We ran PBE on the Ni-Ag-Sn compound Ni3Ag3Sn2 [#6] (+3.6% (001) biaxial strain) and found that its volume per atom is 16.9 A^3/atom.
When TaTe4 [P4/mcc] is calculated with PBE, the volume per atom is 30.4 A^3/atom. As measured, TaTe4 (P4cc) has a volume of 28.89 Å³/atom (diffraction).
We ran PBEsol on yttrium scandium gallium nitride (Y2Sc2GaN5) [#160] and found that its volume per atom is 12.1 A^3/atom.
When 2H-ZnS is calculated with PBEsol+D3(BJ), the volume per atom is 18.7 A^3/atom. In experiments on ZnS (P63mc), the volume is 19.81 Å³/atom (diffraction).
When tin zinc selenide (SnZnSe2) [#187] is calculated with rVV10, the volume per atom is 31.2 A^3/atom.
We ran PBEsol on Nb3ZrO8 [I-42m] and found that its volume per atom is 10.6 A^3/atom.
When rocksalt SiC is calculated with PET-OMAD-S (machine-learned potential), the volume per atom is 8.2 A^3/atom. When SiC (R3m) is measured, the volume is 10.36 Å³/atom (diffraction).
When the Na-In-Sn compound Na2InSn [#194] is calculated with PBE, the volume per atom is 29.8 A^3/atom.
When cubic AlLaO3 [#221] (+1% (111) biaxial strain) is calculated with PET-OMat-S (machine-learned potential), the volume per atom is 11.2 A^3/atom. In experiments on unstrained AlLaO3 (Pm-3m), the volume is 11.08 Å³/atom (diffraction).
When Tl2BiSbTe4 [C2/m] is calculated with PET-OMat-S (machine-learned potential), the volume per atom is 35.9 A^3/atom.
We ran PET-MAD-S 1.6 (machine-learned potential) on Ti3Zr3C2N4 [#8] (uniaxial [010] strain of +2%) and found that its volume per atom is 11.2 A^3/atom.
We ran PBEsol on Ta [Fm-3m] and found that its volume per atom is 18.3 A^3/atom. As measured, Ta (P-421m) has a volume of 18.41 Å³/atom (diffraction).
We ran PBE on manganese tin nitride (Mn3SnN) [#166] (at a pressure of 8 GPa) and found that its volume per atom is 11.5 A^3/atom.
We ran PBE on the Tb-Fe-Sn compound Tb4Fe7Sn6 [#229] and found that its volume per atom is 19.3 A^3/atom.
When MgZnCl4 [C2/m] is calculated with MACE-MPA-0+D3(BJ) (machine-learned potential), the volume per atom is 21.5 A^3/atom.
We ran PET-OMAD-S (machine-learned potential) on GeC3 [#115] and found that its volume per atom is 8.5 A^3/atom.
We ran LDA on β-GaS [#194] (+3% (0001) biaxial strain) and found that its volume per atom is 21.5 A^3/atom. In the lab, unstrained GaS (P63/mmc) shows a volume of 21.57 Å³/atom (diffraction).
When ordered AlP0.6As0.4 [#119] is calculated with LAK, the volume per atom is 21.8 A^3/atom.
We ran PBEsol on potassium lanthanum zirconium oxide (KLaZr2O6) [#25] (at a pressure of 2 GPa) and found that its volume per atom is 13.8 A^3/atom.
When TlAlTe2 [I4/mcm] is calculated with PBEsol, the volume per atom is 29.8 A^3/atom.
When the Ti-Nb-Pt compound Ti2NbPt [#225] is calculated with PBEsol, the volume per atom is 15.5 A^3/atom.
When weberite-type TaY3O7 [#20] is calculated with PET-MAD-S 1.6 (machine-learned potential), the volume per atom is 13.3 A^3/atom. As measured, it has a volume of 13.17 Å³/atom (diffraction).
When hafnium niobium nitride (HfNbN2) [#8] (+1% (001) biaxial strain) is calculated with PET-MAD-S 1.6 (machine-learned potential), the volume per atom is 11.4 A^3/atom.
When MoReSe4 [P-6m2] is calculated with rev-vdW-DF2, the volume per atom is 20.2 A^3/atom.